Computed values

At the DFT-r2SCAN level, Nb6HgAl in P4/nmm (temperature: 1000, phases: crystal) shows a mean atomic volume of the crystalline phase from first-principles MD at 1000 K of 18.87 Å³/atom. According to DFT-HSE06, Bi3Sb2Br15 in Cmc21 has a calculated minimum vertical gap between the valence and conduction bands of 2.95 eV and a calculated E_gap with SO coupling of 2.32 eV. At the r²SCAN+rVV10 level, RbAl3Sn2As6 in I-4m2 shows a total magnetic moment per atom of 0.00 μ_B/atom. At the DFT-r2SCAN level, Li2AuAl in F-43m shows a volume of 14.7 Å³/atom. At the DFT-HSE06 level, MoFeSn in F-43m shows a calculated minimum vertical gap between the valence and conduction bands of 1.19 eV and a calculated E_gap with SO coupling of 0.47 eV. According to r²SCAN+rVV10, SbB3N3F3 in P1 has a mass per unit volume of 3.37 g/cm³, a decomposition energy ΔEd (compound minus competing phases) of 23 meV per atom and an energy of cohesion of 5.67 eV atom⁻¹. At the r²SCAN+rVV10 level, CaMnSi in P4/nmm shows an elastic shear modulus of 46 GPa and a tensile modulus of 111 GPa. According to DFT-r2SCAN, CoNi2H in P-3m1 has a formation energy of 0.04 eV atom⁻¹. According to PET-MAD corrected by r²SCAN, by classical dynamics, AgTa3Se6 in Cmc21 (element: Ag, temperature: 600, vacancies: 0) has a base-10 logarithm of the tracer self-diffusion coefficient of silver at 600 K with no defects introduced (value or upper bound) of -4.89 log₁₀ of cm²/s and an activation energy of silver self-diffusion in the defect-free crystal from molecular dynamics with a DFT-corrected interatomic potential of 0.27 eV. According to DFT-r2SCAN, CaNd4Sb4Te in I4/mmm has a volume of 32.8 Å³/atom. According to r²SCAN+rVV10, Ti2CBi2 in P-3m1 has a mass per unit volume of 8.84 g/cm³, a decomposition energy ΔEd (compound minus competing phases) of -11 meV per atom, an energy of cohesion of 5.09 eV atom⁻¹ and a N(EF) of 0.47 per eV per atom. According to r²SCAN+rVV10, CuAlSn2P4 in I-4 has a mass per unit volume of 4.30 g/cm³, a decomposition energy ΔEd (compound minus competing phases) of 0 meV per atom and an energy of cohesion of 3.90 eV atom⁻¹. According to r²SCAN+rVV10, Pb3CdI8 in P3m1 has a total magnetic moment per atom of 0.00 μ_B/atom. In the lab, AgF2 (Pbca) shows a volume of 13.59 Å³/atom (diffraction). At the r²SCAN+rVV10 level, alpha-silver(II) fluoride in Pbca shows a volume of 13.6 Å³/atom. At the r²SCAN+rVV10 level, BaIn2Se4 in Pnma shows a formation energy of -1.21 eV atom⁻¹. According to r²SCAN+rVV10, the (01-12) surface of CdCN2 in R-3m has an electron affinity (semilocal DFT) of 2.50 eV and an E_vac − E_VBM (semilocal DFT) of 5.25 eV. According to DFT-r2SCAN, Lu2Sc4WN8 in Imm2 has a mass per unit volume of 7.35 g/cm³, a decomposition energy ΔEd (compound minus competing phases) of 83 meV per atom and an energy of cohesion of 6.49 eV atom⁻¹. At the r²SCAN+rVV10 level, interstitial Cu in Li2HfTe3 in C2/m shows a volume occupied by a single inserted Cu atom of -2.6 Å³ and a change in total magnetic moment of the cell on adding one Cu atom of 0.00 μB. According to DFT-r2SCAN, Ta5WCrC5 in P4/nmm has a volume of 11.8 Å³/atom. According to DFT-r2SCAN, Rb7Pb4O12 in P-1 (remark: the magnetic order is undecided) has a total magnetic moment per atom of 0.04 μ_B/atom. At the DFT-r2SCAN level, Ru2O5 in P42/mnm shows an incompressibility of 52 GPa. According to DFT-PBEsol, Ti2Ir3Ga in C2/m has a total magnetic moment per atom of 0.00 μ_B/atom. According to PBE0, Ba23Sr6NiO30 in P1 has a calculated band-gap energy of 4.37 eV. According to r²SCAN+rVV10, CsBe8Hf8Te8 in P2/m has a calculated band-gap energy of 0.00 eV. According to DFT-PBEsol, the (001) ZrGeSb surface in P4/nmm has a surface formation energy of 0.99 J m⁻². According to the study of a defect (r²SCAN+rVV10, against HSE06's band edges, with one trapped carrier's self-interaction removed), silver incorporated on the cadmium sublattice in Cs2Mg2CdS4 in Ibam has a ΔHf of the defect at EF = E_VBM + Eg/2 in its most favorable growth limit of 0.25 eV. According to DFT-r2SCAN, SrYSc4Ga2Si2S2 in Pmmn has a total magnetic moment per atom of 0.00 μ_B/atom. According to DFT-r2SCAN, K2Cu2Ni3AlO12 in C2/m (remark: the magnetic order is undecided) has a total magnetic moment per atom of 0.15 μ_B/atom. At the r²SCAN+rVV10 level, LiLa2FeO6 in R-3 shows a mass per unit volume of 6.55 g/cm³, a decomposition energy ΔEd (compound minus competing phases) of -85 meV per atom and an energy of cohesion of 6.06 eV atom⁻¹. At the DFT-r2SCAN level, Pd5ZnI in P4/mmm shows a calculated band-gap energy of 0.00 eV. According to DFT-r2SCAN, the (001) surface of ScTiSi in P4/nmm has a work function Φ of 2.95 eV. At the DFT-r2SCAN level, NaLa2OsO6 in P21/c shows a total magnetic moment per atom of 0.00 μ_B/atom.